Simulation summary

[DFT-PBEsol] Ga4I7 [R-3m], on the lattice of Ga4Br7: effective mass of electrons = 0.18 m₀
[DFT-PBE] tungsten triselenide [Pbca] (remark: doubtful): calculated E_g = 0.57 eV
[DFT-PBEsol] rock-salt aluminum nitride: aggregate shear-wave velocity V_S = 7.524 km/s, θ_D^el = 1218 K; vs expt.: AlN (P63mc): transverse speed of sound = 6.4 km/s (from the single-crystal elastic constants); AlN (wurtzite, P63mc): Debye temperature = 962 K (for T < 300 K)
[DFT-PBE] Ni11Fe12C6 [Fm-3m]: highest spin moment of any atom = 1.990 μB
[DFT-PBE] SbAlAs2 [P3m1] (remark: without LO-TO splitting): ω_max(Γ) = 237 cm^-1
[DFT-r2SCAN] In5Cl9 [R-3c], at 6 GPa: calculated smallest valence-to-conduction band gap at the same k-point = 2.407 eV
[DFT-PBE] PbBaCs2Cl6 [P4/mmm], at 4 GPa: a-axis length = 5.613 Å, unit-cell edge length c = 11.21 Å, ρ = 3.871 g/cc, avg. NN distance r_NN = 2.999 Å, shortest Pb nearest-neighbour distance = 2.725 Å, longest Pb–neighbour distance in the first coordination sphere = 2.807 Å
[PET-OMat-S (machine-learned potential)] SiC7 [P-43m], +2.4% biaxial strain in the (001) plane: softest optical mode frequency at q = 0 (negative if unstable) = 526.9 cm^-1